Simulation summary

Crystal  Symmetry  Theory  Result  experimental value
Mn3 Pt1 Ti4  Pmmm  r²SCAN  maximum on-site magnetic moment 1.31 Bohr magnetons; magnetization 0.09 T; absolute DOS spin polarization at E_F 66 %  -
In₄Te₃ (tetraindium tritelluride)  Pnnm  r²SCAN+rVV10  heat of formation -0.38 eV per atom  formation enthalpy -235.5 kJ/mol (powder, 298.15 K, bomb calorimetry of the reaction with Te to InTe)
Ir3 Si1 Zn2 (132) surface  Cmmm  r²SCAN  work function φ 5.13 eV  -
Mg4 P6 Rh7 (111) surface  Im3̄m  r²SCAN  work function φ 4.40 eV  -
AgHg4  Im-3m  r²SCAN  ρ_calc 11.05 g/cc; atomization energy per atom 0.88 eV per atom; D(E_F) 0.29 per eV per atom  -
Cd2 N1 Sb3 Sn2 (110) surface  C2  r²SCAN  surface formation energy 0.40 J m-2  -
In1 Pt5 Si1  P4/mmm  GGA-PBEsol  cell volume per atom 15.7 Å³/atom  -
Ag2 Al5  R3̄m  r²SCAN  cell volume per atom 16.3 Å³/atom  -